Calculated properties

| Formula | Space group | System | measured | Functional | Remark | Result |
|---|---|---|---|---|---|---|
| ReRu | R-3m | (11-20) facet, film 9.5 angstroms in thickness | - | PBEsol | - | mean nearest-neighbour distance 2.562 Å; height difference between the highest and lowest nuclei in the film 7.846 Å; shortest interatomic distance d_min 2.467 Å |
| rock-salt hafnium carbide | Fm-3m | - | a = 4.636 Å (X-ray diffraction) | r2SCAN | - | cell parameter a 4.641 Å |
| Bi2InSbTe6 | Cm | neutral Te vacancy (site 1 of 6), 30-atom cell | - | PBE+D3(BJ) | - | DOS within ~0.4 eV of EF 0.269 states/eV per atom |
| LaYAl2O6 | R32 | - | - | PBE | - | calculated largest spacing between adjacent energy levels near the Fermi level 4.592 eV; calculated E_gap (HOMO-LUMO) 4.592 eV |
| GeBrI | P3m1 | - | - | rev-vdW-DF2 | - | atomic volume 32.4 Å3/atom |
| AgCuAl2 | P4mm | (110) facet, film 4.0 angstroms in thickness | - | PBEsol | - | DOS within ~0.2 eV of EF 0.371 states/eV per atom |
| LiAgReI6 | R3 | - | - | optB88-vdW | - | maximum local spin moment 2.257 μB |
| theta-alumina | - | (001) facet, film 21.9 angstroms in thickness | - | PBE | - | IP 6.61 eV |
| TiNbGe4 | F222 | (110) facet, film 4.3 angstroms in thickness | - | PBEsol | - | mean nearest-neighbour distance 2.592 Å; height difference between the highest and lowest nuclei in the film 3.684 Å; shortest interatomic distance d_min 2.550 Å |
| CuSnO2 | P4mm | 2D form, number of layers: 1 | - | LDA | doubtful: it includes the strain energy of another functional's geometry | formation energy per atom -0.93 eV atom⁻¹ |
| Ga7PAs4Sb2 | Cm | neutral arsenic-on-gallium antisite defect (site 5 of 7), 42-atom cell, chemical potentials of the pure elements | - | r2SCAN | - | formation enthalpy 2.29 eV |
| ordered In0.5Ga0.5P | P3m1 | (11-20) facet, film 6.1 angstroms in thickness | bulk In0.5Ga0.5P (alloy, F-43m): band gap 1.9 eV (295 K) | HSE06@PBE | - | calculated bandgap 1.76 eV |
| δ-molybdenum mononitride | P6_3mc | - | a = 5.742, c = 5.619 Å (hexagonal delta, powder XRD) | r2SCAN | - | cell parameter a 5.735 Å; unit cell dimension c 5.642 Å |
| LiAgTa2O6 | R3 | neutral silver-on-lithium antisite defect, 40-atom cell, chemical potentials of the pure elements | - | MACE-MPA-0 (machine-learned potential) | - | formation enthalpy 3.70 eV |
| SnGe9Si2 | P3m1 | gallium-for-tin substitution, sublattice concentration 1/4 | - | PET-OMat-S (machine-learned potential) | - | substitution energy E_sub -0.33 eV |
| IrPt3 | Pm-3m | - | - | PET-OMAD-S (machine-learned potential) | - | mixing energy relative to Pt and Ir in the Fm-3m structure 63.29 meV atom⁻¹ |